Computed values

Calculations on MgHfCoRh (#99) with r2SCAN+SOC yield a magnetic anisotropy constant of 0.30 MJ/m³ and a magnetic anisotropy energy of 0.12 meV per magnetic atom.
With r2SCAN+rVV10, we obtain for (C4N4S4Cl2)(PF6) (#15) a magnetic moment of 0.00 μB per atom.
With GW (G₀W₀@r2SCAN), we obtain for PtSnS (#29) a computed least direct gap of 1.12 eV, a computed band gap with spin-orbit coupling of 0.89 eV and a computed least direct gap with spin-orbit coupling of 1.12 eV.
With r2SCAN+rVV10, we obtain for RhF4 (#14) a rms displacement along one axis at 0 K (Rh) of 0.034 Å and a rms displacement along one axis at 0 K (F) of 0.063 Å.
Calculations on SrReO2N (#51) with DFT (r2SCAN) yield a daylight through a 10 nm film of 56 %.
Calculations on Mg8Cu2Au (#12) with DFT (r2SCAN) yield a quadrupole coupling size (Au) of 102 MHz and a highest NQR line (Au) of 56.7 MHz.
With r2SCAN+rVV10, we obtain for the Mössbauer signal from 193Ir nuclei in GeIrS4 (#12) a quadrupole splitting (Ir) of -1.84 mm/s, a field gradient Vzz (Ir) of -11.1 ×10²¹ V/m² and a field gradient's asymmetry (Ir) of 0.67.
Calculations on Nb2MnNi9 (P4/mmm) with r2SCAN+SOC yield an orbital moments (spins along c, Mn) of 0.015 μB and an orbital moments (spins along a, Mn) of 0.014 μB.
Calculations on U2Ir2Sn (P4/mbm) with DFT (r2SCAN) yield a field gradient Vzz (Ir) of 30.5 ×10²¹ V/m², a field gradient's asymmetry (Ir) of 0.61, a quadrupole coupling size (Ir) of 602 MHz and a highest NQR line (Ir) of 319 MHz.
Calculations on Mn5Co (#12) with r2SCAN+SOC yield a magnetic anisotropy constant of 0.23 MJ/m³ and a magnetic anisotropy energy of 0.020 meV per magnetic atom.
Experiment gives LiZnN (F-43m) a band gap of 1.91 eV (at an unstated temperature). Calculations on LiZnN (#216) (single point on the r2SCAN geometry) with G₀W₀@PBE yield a computed band gap of 1.91 eV.
Calculations on Mg on the Ca site in Ca4MgSi2N6 (#70) (Wyckoff position 16g (0.12, 0.12, 0.29), chemical potential limit giving the lowest defect formation energy) with r2SCAN with HSE06 band edges yield a formation energy with Fermi level in mid gap of 0.66 eV.
With r2SCAN+rVV10 with HSE06 band edges, we obtain for tetragonal InGaP2 (112) [zincblende (110)] grown on orthorhombic Bi2GeO5 (110) (remark: this method missed its lab check) a conduction offset (film less substrate) of 0.56 eV.
With r2SCAN+rVV10 with HSE06 band edges, we obtain for TiN(001) on LiGaO2(100) (β-NaFeO2 structure) an electron barrier of 0.94 eV.
Calculations on BaFe2O4 (P6322) with r2SCAN+SOC yield an orbital moments (spins along c, Fe) of 0.015 μB and an orbital moments (spins along a, Fe) of 0.016 μB.
With r2SCAN+SOC, we obtain for GdTaO4 (#36) a magnetic anisotropy constant of 0.31 MJ/m³ and a magnetic anisotropy energy of 0.15 meV per magnetic atom.